CsClF2 (P63/mmc) / HSE06 / calculated band gap E_g: 5.62 eV
CaF2 (Fm-3m), -3% biaxial strain in the (110) plane / HSE06+BSE / lowest direct exciton binding energy: 1.294 eV / excitation energy of the lowest-lying bright excitonic state: 8.375 eV / n at 589 nm including e–h interaction: 1.576 [experimental value: unstrained CaF2 (Fm-3m): exciton binding energy 1 eV (single crystal, from exciton peak to conduction band bottom, spectra accuracy about 0.6 eV, X-ray emission/quantum yield spectra); unstrained CaF2 (fluorite, Fm-3m): refractive index 1.41 (infrared window)]
TaOsAgO6 (P312), (0001) in-plane biaxial strain of +2% / LDA / density of states within about 0.2 eV of the Fermi energy: 0.623 states/eV per atom / spin polarization ratio near the Fermi energy: 2.87 % / largest local magnetic moment (spin contribution): 0.341 μ_B
D019 Fe3Ge (P63/mmc) / WC / density of states within about 0.2 eV of the Fermi energy: 0.639 states/eV per atom / spin polarization ratio near the Fermi energy: -24.33 % / largest local magnetic moment (spin contribution): 2.204 μ_B [experimental value: ordered moment 2 μB (hexagonal kagome, Mn3Sn type, for Fe)]
Pb2MgSbBi (Cmc21) / r²SCAN / atomic volume: 32.3 Å3/atom
TlAlPo2 (I4/mcm) / PET-MAD-S 1.6 (machine-learned potential) / atomic volume: 34.7 Å3/atom
CsRbPtCl4Br2 (I-4m2) / HSEsol / incompressibility: 12 GPa
Co4Ni4N (I4/mmm), uniaxial strain ε = +3.6% along [001] / rev-vdW-DF2 / density of states within about 0.2 eV of the Fermi energy: 1.450 states/eV per atom / spin polarization ratio near the Fermi energy: -60.65 % / largest local magnetic moment (spin contribution): 1.211 μ_B
C10H4F2O2S (Pnma) / PET-OMAD-S+D3(BJ) (machine-learned potential) / atomic volume: 10.8 Å3/atom [experimental value: volume 11.22 Å³/atom (120 K, diffraction)]
TaCu5 (Cmmm) / r2SCAN+D3(BJ)-ATM / atomic volume: 12.6 Å3/atom
Cs2Li2RhO4 (Immm) / SevenNet-l3i5 (machine-learned potential) / ΔH_f: -1.27 eV atom⁻¹
Rb (I41/amd) / PET-OMat-S (machine-learned potential) / energy relative to bcc: 54.33 meV/atom
Ga5As2Bi3 (I-4m2) / PBEsol / density of states within about 0.2 eV of the Fermi energy: 0.092 states/eV per atom
C18H10Cl2O2S2 (P-1), P = 1.5 GPa / rVV10 (remark: doubtful) / average electron effective mass: 4.62 m_0
KYIn2Cl6 (R3), [1-100], [0001] shear strain component = +3% / PBEsol / harmonic mean of the directional hole effective masses: 2.696 m_0 / strain energy E_s: 0.520 meV/atom / shear stress σ_s: 0.171 GPa
Lu3Pb7 (Cmmm) / r2SCAN+SOC / ΔH_f: -0.33 eV atom⁻¹